Q: What does SevenNet-l3i5 (machine-learned potential) give for monoclinic Ga3Al3As5P [Cm]?
A: The volume is 23 Å³ per atom.

Q: What does PBEsol give for orthorhombic lithium orthogermanate [Cmcm]?
A: The volume is 10 Å³ per atom.
Measurements on Li4GeO4 (Cmcm) find a volume of 9.60 Å³/atom (diffraction).